First-principles data

compound & symmetry & functional & volume [A^3/atom] & observed \\
\hline
PbSc2Te3Se & Pnma & DFT (r2SCAN) & 29.5 & - \\
TiWRe2 & Fm-3m & DFT (r2SCAN) & 15.1 & - \\
Cs3Mg3TaW3O16 & R3c & r2SCAN+U & 18.3 & - \\
Hf6CN5 & C2/m & DFT (r2SCAN) & 11.8 & - \\
PoTe & P-3m1 & r2SCAN+rVV10 & 35.6 & - \\
Ca3NiH & Cmcm & DFT (r2SCAN) & 22.5 & - \\
W₃Mg₂O₈ & P6₃mc, hexagonal & hybrid DFT (HSE06) & 11.0 & - \\
W₂SeS₃ & P6̄m2, hexagonal & r2SCAN+D4 & 19.1 & - \\
Mg₂La₃P₂S₂ & R3̄m, rhombohedral & r2SCAN+rVV10 & 23.5 & - \\
W₆MgO₁₂ & R3̄, rhombohedral & r2SCANh & 11.9 & - \\
RuOs2GaAlSi3 & P-1 & DFT (r2SCAN) & 14.2 & - \\
SrAl₂O₇B₂ & R32, rhombohedral & PBE0 & 13.9 & volume = 13.84 Å³/atom (diffraction) \\